Computed values

Mg5Au in R32 was studied in PW91, where its volume per atom equals 20 Å^3/atom.

Within GFN1-xTB (tight binding), TiSi3C4 in P3m1 is found to have an elastic stiffness c13 of 100.5 GPa, an elastic stiffness c33 of 326.2 GPa, an elastic stiffness c44 of 60.23 GPa, a νH of 0.297, a vL (polycrystal) of 9.640 km/s and a transverse elastic wave velocity in the polycrystal of 5.182 km/s.

In4AlP5 in Cm (-2.25% [010] uniaxial strain) was studied in PBEsol, where its calculated minimum direct energy gap equals 0.895 eV. In experiments on Al0.2In0.8P (P63mc), the band gap is 1.8 eV (nanostructure, 300 K, broad cathodoluminescence peak assigned to the shell).

ZrCl4 in P2/c (at 6 GPa) was studied in r2SCAN+D3(BJ) (remark: doubtful), where its harmonic average of the effective mass of holes over crystal directions equals 1.213 m₀.

Within SevenNet-0 (machine-learned potential), HfVO4 in Pc is found to have a lowest Γ-point phonon frequency excluding acoustic modes (imaginary reported as negative) of 56.78 cm^-1.

Within PBE, PbSiGe2 in R3m (-3% biaxial strain in the (11-20) plane) (remark: doubtful: the k-mesh, or the interpolation on it, may be too coarse) is found to have a mean density of states in a window of roughly ±0.2 eV centred on EF of 0.142 states/eV per atom and a mean Fermi speed of 5.426 10⁵ m/s.

Within PBEsol, V2RuCoSi2 in R-3m ((0001) in-plane biaxial strain of -1%) is found to have a strain perpendicular to the (0001) plane of 1.182 %.

Ga3PBiSb in Imm2 was studied in PBE, where its density equals 5.688 g/cm³, its average nearest-neighbour interatomic distance equals 2.587 angstrom, its cell parameter a equals 4.272 angstrom, its lattice parameter b equals 4.272 angstrom, its c lattice constant equals 18.27 angstrom and its mean distance d_avg of the 4 nearest atoms from the Bi site equals 2.726 angstrom.